r2SCANh run on wurtzite zinc selenide (P6₃mc, hexagonal), ε = +3% along [11-20], all other strain components zero finished: calculated band gap Eg = 2.28 eV; vs experiment: unstrained ZnSe (wurtzite, P63mc): band gap = 2.83 eV (300 K, direct)
HSE06 run on NiAgPd₂In₂ (P3m1, trigonal), (11-20) biaxial strain, ε = -1% finished: calculated band gap Eg = 0.00 eV
r2SCAN run on IrPd₂AgO₆ (R3, rhombohedral), in the unit cell of IrNi₂AgO₆ finished: calculated band gap Eg = 0.00 eV
HSE06 run on BaMg₂LaFe (P4/mmm, tetragonal), (001) biaxial strain, ε = +2% finished: calculated band gap Eg = 0.00 eV
HSEsol run on strontium aluminate (P2₁/m, monoclinic) finished: calculated band gap Eg = 6.28 eV; vs experiment: SrAl2O4 (P21): optical gap = 6.5 eV (onset of fundamental absorption in VUV spectra)
HSE06 run on Hf₂MnCo₃ (R-3m, rhombohedral), (0001) biaxial strain, ε = -0.5% finished: calculated band gap Eg = 0.00 eV
vdW-DF-cx run on ScMnPb (Pnma, orthorhombic) finished: calculated band gap Eg = 0.00 eV
DD-PBE0 run on cubic potassium hexabromotellurate, -1% [001] uniaxial strain finished: calculated band gap Eg = 3.38 eV; vs experiment: unstrained K2TeBr6 (P21/c): optical gap = 2.17 eV (optical)
LDA run on CsNa₂Bi (Pmmn, orthorhombic), in the unit cell of RbNa₂Bi (remark: doubtful: the gap is so narrow that the bands may be crossed or inverted) finished: calculated band gap Eg = 0.04 eV
LDA run on Hf₄TiW (Amm2, orthorhombic) finished: calculated band gap Eg = 0.00 eV
SCAN run on lead carbonate (Pmmn, orthorhombic) finished: calculated band gap Eg = 3.55 eV; vs experiment: PbCO3 (Pnma): band gap = 4.4 eV
r2SCAN-L run on ilmenite-type CuVO₃ (R-3, rhombohedral), +3% [0001] uniaxial strain finished: calculated band gap Eg = 0.66 eV
HSE06+D3 run on C₂H₄FNS (P-1, triclinic) finished: calculated band gap Eg = 3.96 eV
TASK run on calcium fluoride (P6₃/mmc, hexagonal), P = 8 GPa finished: calculated band gap Eg = 8.47 eV; vs experiment: CaF2 (Fm-3m) at ambient pressure: band gap = 12.0 eV (298 K)
HSE06 run on Nb₆Mn₇ (R-3m, rhombohedral) finished: calculated band gap Eg = 0.00 eV
r2SCAN+rVV10 run on Sc₂InS (R3m, rhombohedral), strained +3.38% in shear between [0001] and [1-100] finished: calculated band gap Eg = 0.00 eV
MVS run on Al6Si5 (R-3c) finished: calculated band gap Eg = 0.92 eV
PBEsol run on Hf₄AuC₂As (P-6m2, hexagonal) finished: calculated band gap Eg = 0.00 eV
SOGGA11 run on Sn5SSe3Te (I4mm), -2% uniaxial strain along [001] finished: calculated band gap Eg = 0.00 eV
r2SCAN run on RuBi₂O₆ (C2/m, monoclinic), (100) biaxial strain, ε = +1.6% finished: calculated band gap Eg = 0.00 eV
r2SCAN-L run on PbCd₂Te₃ (C2/c, monoclinic) finished: calculated band gap Eg = 0.00 eV
HSE06 run on Nb4W5 (P-3m1) finished: calculated band gap Eg = 0.00 eV
SCAN run on VNi₂Pb (P2₁/m, monoclinic) finished: calculated band gap Eg = 0.00 eV
HSE06 run on Sc₃AuIn₂ (P4/mmm, tetragonal) finished: calculated band gap Eg = 0.00 eV